Simulation summary

compound; space group; system; method; remark; result; expt.
Pb₃BiTe₂; No. 139; -; r2SCAN+rVV10; -; computed band gap 0.0 eV; -
K₂LiVO₄; No. 36; -; DFT (r2SCAN); -; volume 15 Å3/atom; K2LiVO4 (C2/m): volume 15.24 Å³/atom (diffraction)
CaCo₂Si₂; No. 139; -; DFT (r2SCAN); -; ΔHf -0.5 eV atom⁻¹; -
Ba₃O(101̄0) surface; No. 193; -; r2SCAN+rVV10; -; surface formation energy 0.3 J m⁻²; -
RuBe₃; No. 139; -; Meep, on r2SCAN; -; "dense L/S contrast of the mask 95.5 %; mask-induced best-focus difference between two pitches 5.3 nm"; -
Sr4Mn3O10; Cmce; temperature: 300; r2SCAN+U; -; "4-phonon to total scattering rate ratio τ_4ph⁻¹/τ_tot⁻¹ for heat-carrying modes (phonon BTE, r2SCAN+U, 300 K) 15.6 %; MFP above which phonons contribute half of κL at 300 K from the Boltzmann transport equation with r²SCAN+U 5.1 nm"; -
Mn₆Al₉Si; No. 123; -; DFT (r2SCAN); -; volume 14 Å3/atom; -
Rb₂MgGeTe₄(001) surface; No. 15; -; r2SCAN+rVV10; -; VBM depth below vacuum 4.5 eV; -
ScTiO₂(BO₃); No. 9; -; hybrid DFT (HSE06); -; volume 10 Å3/atom; -
W2Re2CN; P-6m2; -; DFT (PBEsol); -; "mass density 18.17 g/cm^3; density of states at the Fermi level 0.35 per eV per atom"; -
VB₄(110) surface; No. 71; -; DFT (r2SCAN); -; surface formation energy 2.6 J m⁻²; -
CaMg₂Bi₂; No. 164; temperature: 300, grain: 50; DFT (r2SCAN); -; "lattice contribution to the c-axis thermal conductivity at 300 K from Boltzmann transport theory at the r2SCAN level 4.86 W/m·K; fraction of bulk lattice thermal conductivity retained at a grain size of 50 nm at 300 K (r2SCAN) 46 %"; thermal conductivity 2.91 W/(m K) (polycrystal, 295 K, less the electrons' part, measured total less Wiedemann-Franz electronic part)
MoTc₂Ga; No. 225; spin-orbit: if heavy; anisotropic Eliashberg theory in r2SCAN; -; r2SCAN superconducting critical temperature from the anisotropic Eliashberg equations with any spin–orbit coupling (SOC) correction applied 1.9 K; -
CaCeCu₂O₄; No. 12; -; r2SCAN+U; -; B0 101 GPa; -
NiHf₃Se₆; No. 185; -; r2SCAN+rVV10, without spin-orbit coupling, at 300 K; -; "electron DOS mass 1.33 m_0; hole density-of-states effective mass 0.71 m_0"; -
Y₃MnNi₈; No. 160; -; phonons alone in PBEsol, with the spins held in order, at 300 K; -; "phonon-limited electron MFP at 300 K 6.7 nm; electron-phonon resistivity ρe-ph at T = 300 K 34.00 micro-ohm cm"; -
LaMg₂Sb₂; No. 164; -; r2SCAN+rVV10; -; volume 29 Å3/atom; -
Zn4Be3Si3O13; P-43n; -; DFT (r2SCAN); -; "orientationally averaged coefficient of linear thermal expansion αL at 300 K from fully quasiharmonic r²SCAN calculations 3.9 ×10⁻⁶ K⁻¹; r²SCAN fraction of the positive part of CTE(300 K) compensated by modes with γi < 0 8 %"; -
K2Nd3Te2Se2S; R3m; -; r2SCAN+rVV10; -; "minimum principal-axis plasma energy ħω_p,min 0.06 eV; principal plasma energy ratio ħω_p,mid/ħω_p,max 1; total solar absorptance of a smooth, flat surface 74 %; visible light transmittance of a film 10 nm thick 81 %; plasmonic FOM (−Re ε/Im ε) at 633 nm 0.00; reflectance (633 nm) 34 %"; -
LaCuO3; Cmce; no spin; r2SCAN+U; -; mass density 5.96 g/cm^3; -
BeGa₂S₄; No. 82; -; r2SCAN+rVV10; -; "electron DOS mass 1.28 m_0; hole density-of-states effective mass 2.51 m_0; closest approach in energy of the next band to the lowest conduction band in the vicinity of the CBM 0.01 eV; effective electron mass mn* in the direction of lowest mass 0.55 m_0; largest principal value of the conduction-band effective mass tensor 1.55 m_0; splitting between the spin-up and spin-down conduction band minima 0.00 eV"; -
YZn₂Ga(110) surface; No. 63; -; DFT (r2SCAN); -; surface formation energy 1.4 J m⁻²; -
La₃YO₆; No. 148; -; DFT (r2SCAN); -; "BTE-calculated LTC along the a axis at 300 K using r2SCAN 7.62 W/m·K; lattice thermal conductivity along the b axis at 300 K (BTE, r2SCAN) 7.62 W/m·K; lattice contribution to the c-axis thermal conductivity at 300 K from Boltzmann transport theory at the r2SCAN level 6.59 W/m·K; mean free path above which phonons carry half of the heat at 300 K (Boltzmann transport, r²SCAN) 92.8 nm; mean κ_lat at 300 K with no phonon–isotope scattering (r2SCAN phonon BTE) 7.28 W/m·K; 4-phonon to total scattering rate ratio for heat-carrying modes (phonon BTE, r2SCAN, 300 K) 3.0 %"; -
tetragonal thallium perrhenate; -; -; hybrid DFT (HSE06); -; "computed Eg^dir 3.82 eV; computed band gap with SOC 3.68 eV"; -
Hg₂TeF₅; No. 92; -; r2SCAN+rVV10; -; ΔHf -1.8 eV atom⁻¹; -
CaLaAg₂O₄(101) surface; No. 123; -; DFT (PBEsol); perhaps lowered by a distortion; surface formation energy 0.5 J m⁻²; -
(SF₃)(BF₄) (trifluorosulfonium tetrafluoroborate); No. 146; (0001) slab; r2SCAN+rVV10; may be polar; surface formation energy 0.3 J m⁻²; -
tetragonal aluminum sulfide; -; -; DD-RSH-CAM; -; computed band gap 3.1 eV; Al2S3 (P61): band gap 4.1 eV
La4AsS3; I4/mmm; -; r2SCAN, from the optical spectrum; -; plasma frequency of the conduction electrons 4.89 eV; -
TaO2Br; P6/mmm; -; DFT (r2SCAN); without LO-TO splitting; maximum zone-center phonon frequency (no LO-TO splitting) 931 cm^-1; -
TiPdPb; Fmm2; (110) surface; DFT (r2SCAN); -; surface formation energy 1.4 J m⁻²; -
MgCd₂As₂; No. 142; temperature: 300; DFT (r2SCAN); -; lattice contribution to the c-axis thermal conductivity at 300 K from Boltzmann transport theory at the r2SCAN level 0.65 W/m·K; -